formula & space group & system & theory & result & measured \\
\hline
cinnabar mercuric telluride & - & - & PET-OMat-S+D3(BJ) (machine-learned potential) & volume 30.4 Å³/atom & HgTe (F-43m): volume = 34.01 Å³/atom (diffraction) \\
tetragonal tungsten disilicide & - & - & WC & formation energy -0.41 eV/atom & formation enthalpy = -22 kcal/mol (C11 tetragonal) \\
ZrMn4Al8 & I4/mmm & at 4 GPa & PET-OMat-S (machine-learned potential) & volume 13.9 Å³/atom & - \\
Co$_{11}$Pd$_{3}$ & P3m1 & +2.4% biaxial (0001) strain at constant perpendicular cell length & DFT-PBEsol & net magnetic moment 1.45 μB/atom & - \\
L12 Fe$_{3}$Pt & Pm$\bar{3}$m & - & DFT-PBEsol & net magnetic moment 2.09 μB/atom & saturation moment per atom = 2.24 μB (Cu3Au type, 0 K, ordered state) \\
RbKCa$_{2}$F$_{6}$ & Fm$\bar{3}$m & [001] axis strained uniaxially by +2% & DFT-PBE & computed smallest direct gap 6.194 eV & - \\
platinum(IV) sulfide & - & 2D sheet & SevenNet-l3i5 (machine-learned potential) & mean in-plane Young's modulus of the sheet 57.61 N/m & - \\
spinel LiTi2O4 & Fd-3m & -1.5% biaxial strain in the (001) plane & RPBE & volume 10.9 Å³/atom & unstrained LiTi2O4 (Fd-3m): volume = 10.55 Å³/atom (diffraction) \\